Simulation summary

With DSH, we obtain for substitutional hydrogen on the oxygen site in Be2BO3F [No. 167] (1/18 substitution) (remark: doubtful) a computed widest gap in the density of states around EF of 4.666 eV.
With DD-r2SCANH, we obtain for I substituting for Te in Ag2ZnSiTe4 [I-4] (1 in 20) (remark: doubtful) a computed widest gap in the density of states around EF of 0.958 eV.
Calculations on a neutral neon interstitial in Ag2ZnSnS2Te2 [No. 42] (32-atom host supercell) with HSE06 yield a computed widest gap in the density of states around EF of 0.212 eV and a computed energy gap between occupied and unoccupied states of 0.212 eV.
Calculations on Mg4Zn3O7 [No. 44] with optB86b-vdW+U yield a computed widest gap in the density of states around EF of 3.163 eV and a computed energy gap between occupied and unoccupied states of 3.163 eV.
Calculations on B4PAs2Sb [R3m] with HSE06 yield a computed widest gap in the density of states around EF of 1.166 eV and a computed energy gap between occupied and unoccupied states of 1.166 eV.
With M06, we obtain for substitutional zirconium on the copper site in alpha-CuGaO2 (with 7.69% zirconium) a computed widest gap in the density of states around EF of 1.490 eV, a computed energy gap between occupied and unoccupied states of 1.309 eV and a net spin magnetic moment per cell of 3 μB. As measured, undoped CuGaO2 (R-3m) has a band gap of 2.55 eV (powder, optical absorption).
Calculations on substitutional chlorine on the oxygen site (site 1 of 3) in B-V2O5 [No. 15] (with 5% chlorine) with HSE06 (remark: doubtful) yield a computed widest gap in the density of states around EF of 1.293 eV. When undoped V2O5 (Pmmn) is measured, the band gap is 2.2 eV.
Calculations on Ag3VTe4 [No. 215] with HSE06 yield a computed widest gap in the density of states around EF of 1.297 eV and a computed energy gap between occupied and unoccupied states of 1.297 eV.